First-principles data

When rhombohedral ordered Ge0.9Si0.1 in R3m is calculated with Tersoff (force field), the Voigt–Reuss–Hill shear modulus is 57.81 GPa, the Young's modulus E in the Hill approximation is 139.0 GPa, the single-crystal elastic constant C11 is 160.6 GPa, the single-crystal elastic constant C12 is 40.04 GPa, the single-crystal elastic constant C13 is 32.91 GPa and the single-crystal elastic constant C33 is 167.3 GPa. We ran PET-OMAD-S+D3(BJ) (machine-learned potential) on orthorhombic AlGa3P3As in Amm2 and found that its volume per atom is 20.2 A^3/atom. When cubic PbSc3C in Pm-3m (-1.5% biaxial strain in the (001) plane) is calculated with GGA-PBE, the theoretical energy band gap is 0.00 eV. When CoRh2CuAl8 in Cmmm (-1% biaxial strain in the (100) plane) is calculated with GGA-PBE, the unit cell dimension a is 5.485 angstrom, the unit cell dimension b is 8.416 angstrom, the c lattice constant is 8.392 angstrom, the density is 4.665 g/cc, the mean nearest-neighbour (NN) spacing is 2.486 angstrom and the shortest Al–X distance (X in the first shell) is 2.455 angstrom. We ran PBE+D3(BJ) on trigonal Pt2TiSe6 in P-3m1 (-1.2% biaxial strain in the (0001) plane) and found that its unit cell dimension a is 3.643 angstrom, its c lattice constant is 15.87 angstrom, its density is 8.302 g/cc, its mean nearest-neighbour (NN) spacing is 2.525 angstrom, its shortest Ti–X distance (X in the first shell) is 2.578 angstrom and its longest center-to-vertex distance in the Ti coordination polyhedron is 2.578 angstrom. When L12 TaRh3 in Pm-3m is calculated with GGA-PBE, the volume per atom is 14.7 A^3/atom. Measurements on TaRh3 (Pm-3m) find a volume of 14.38 Å³/atom (diffraction). We ran GGA-PBE on rhombohedral MnCdCu2Cl6 in R3 (remark: doubtful) and found that its harmonic mean of the directional hole effective masses is 1.666 m_0. We ran LDA (VWN) on a 2D form of HfSSe and found that its harmonic mean of the directional hole effective masses is 0.184 m_0. We ran GGA-PBE on cubic potassium niobium oxide (-1.6% uniaxial strain along [111]) (remark: doubtful) and found that its harmonic mean of the directional hole effective masses is 1.509 m_0. When orthorhombic SiCO4 in C222_1 (-3.6% uniaxial strain along [001]) is calculated with GGA-PBEsol, the harmonic mean of the directional hole effective masses is 1.892 m_0, the elastic strain energy is 4.608 meV per atom and the σ_uniaxial (tensile > 0) is -3.539 GPa. We ran GGA-PBE on tetragonal SnTiSrBaO6 in P4_2/mmc (remark: doubtful: the cells may differ in a second way, such as a distortion that only some of them made, so their differences needn't come from the stated change) and found that its total energy with respect to the I-4-ordered phase is -1.921 meV per atom. We ran PET-OMAD-S (machine-learned potential) on Sb in Pm-3m and found that its volume per atom is 28.7 A^3/atom. Experiment gives Sb (Pm-3m) a volume of 31.55 Å³/atom (diffraction).